HfO₂ (hafnium dioxide), thin (001)-oriented layer, ~10 Å thick, outermost O replaced by Se / DFT (LDA) / E_vac − E_CBM 4.64 eV
monoclinic YTaO₄ (yttrium orthotantalate) [P2₁], (100)-oriented surface, 5.1 Å thick film / HSE06@PBE / E_vac − E_CBM 3.20 eV
(010)-oriented monoclinic TiZrN₂O surface [Cc], 8.1 Å thick film / DFT-PBE / E_vac − E_CBM 3.94 eV
(110)-oriented zircon-type scandium orthophosphate surface, 4.7 Å thick film / PW91 / E_vac − E_CBM 3.86 eV
orthorhombic lutetium yttrium nitride (Lu₂YN₃) [Immm], (010)-oriented surface, 7.2 Å thick film / DFT-PBEsol / E_vac − E_CBM 2.87 eV
GeAsSe, two-dimensional structure / DFT-PBEsol / E_vac − E_CBM 3.79 eV
(100)-oriented orthorhombic Zn₂CdS₂Se surface [Imm2], 8.0 Å thick film / HSE06@PBE / E_vac − E_CBM 3.78 eV
monoclinic Bi₂Sb₂STe₅ [Pm], two-dimensional structure, N = 2 layers / PBE+D3(BJ) (remark: doubtful) / E_vac − E_CBM 4.72 eV
cubic PbF₂ (lead difluoride) [Fm3̄m], (111)-oriented surface, 13.8 Å thick film / DFT-PBE / E_vac − E_CBM 2.42 eV
trigonal Ga₂SeS [P3̄m1], two-dimensional structure, number of layers: 1 / HSE06@PBE (remark: doubtful) / E_vac − E_CBM 3.28 eV
trigonal WSSe [P3̄m1], two-dimensional structure, number of layers: 1 / DFT-PBE (remark: doubtful) / E_vac − E_CBM 3.80 eV
(112̄0)-oriented rhombohedral AlInCTe surface [R3m], 7.7 Å thick film / HSE06@PBE / E_vac − E_CBM 3.69 eV
trigonal indium gallium aluminum nitride (InGaAlN₃) [P3m1], (112̄0)-oriented surface, 8.2 Å thick film / PBE+D3 / E_vac − E_CBM 4.36 eV
zinc-blende GaAs [F-43m], (110) surface, 6.0 Å film / DFT-PBEsol / E_vac − E_CBM 4.86 eV [experimental value: electron affinity 4.07 eV (single crystal, (110) face, photoelectric threshold minus gap)]
tetragonal NaLaO₂ (sodium lanthanum oxide) [I4₁/amd], (001)-oriented surface, 11.4 Å thick film / DFT-PBEsol / E_vac − E_CBM 1.12 eV
(111)-oriented cubic strontium difluoride surface, 6.8 Å thick film / DFT-PBE / E_vac − E_CBM 1.43 eV
hexagonal barium silver arsenide (BaAgAs) [P6₃/mmc], (112̄0)-oriented surface, 11.4 Å thick film / DFT-PBEsol / E_vac − E_CBM 3.48 eV
GaAl₃Te₂SeS, two-dimensional structure / hybrid DFT (HSE06) (remark: doubtful) / E_vac − E_CBM 3.39 eV
rhombohedral cadmium zinc sulfide (CdZnS₂) [R3m], (112̄0)-oriented surface, 7.9 Å thick film / DFT-PBEsol / E_vac − E_CBM 4.06 eV
orthorhombic CsAlBr₄ (cesium aluminum bromide) [Pnma], (001)-oriented surface, 10.3 Å thick film / DFT (LDA) / E_vac − E_CBM 3.10 eV
SnPtSe4 [C2/m], sheet, 2 layers / DFT-PBE / E_vac − E_CBM 4.79 eV
Sc2GaN3 [P-3m1], (10-10) surface, 10.9 Å film / revTPSS / E_vac − E_CBM 3.18 eV
ScTaO4 [C2/c], (010) surface, 16.2 Å film / HSE03 / E_vac − E_CBM 2.62 eV
(112̄0)-oriented trigonal AlGa₂As₂Sb surface [P3m1], 10.4 Å thick film / hybrid DFT (HSE06) / E_vac − E_CBM 3.97 eV
(100)-oriented tetragonal GaIn₄PAs₄ surface [I4̄m2], 8.4 Å thick film / DFT (LDA) / E_vac − E_CBM 4.32 eV
(110)-oriented cubic gallium(III) phosphide surface, 11.7 Å thick film / DFT-PBE / E_vac − E_CBM 4.12 eV [experimental value: electron affinity 3.74 eV ((110) face, photoemission ionisation energy less the band gap)]
Bi₃SbTe₆, neutral Te vacancy (site 5 of 6) in a sheet, calculated in a cell of 20 atoms / r2SCAN+rVV10 (remark: doubtful) / E_vac − E_CBM 4.32 eV
rhombohedral Sc₂Te₃ (scandium sesquitelluride) [R3̄m], two-dimensional structure, N = 2 layers / r2SCAN+rVV10 / E_vac − E_CBM 4.92 eV
monoclinic hafnium zirconium selenide (Hf₃ZrSe₈) [P2/m], two-dimensional structure, N = 2 layers / r2SCAN+rVV10 / E_vac − E_CBM 5.14 eV
SnSi2Ge3 [I-4m2], (100) surface, 8.1 Å film, hydrogen-capped / PBE0@PBE / E_vac − E_CBM 2.90 eV
(010)-oriented orthorhombic In₃PSb₂ surface [Imm2], 20.1 Å thick film / revPBE+D3(BJ) / E_vac − E_CBM 4.14 eV
monoclinic tin platinum sulfide (SnPtS₄) [C2/m], two-dimensional structure, N = 2 layers / DFT-PBE / E_vac − E_CBM 5.09 eV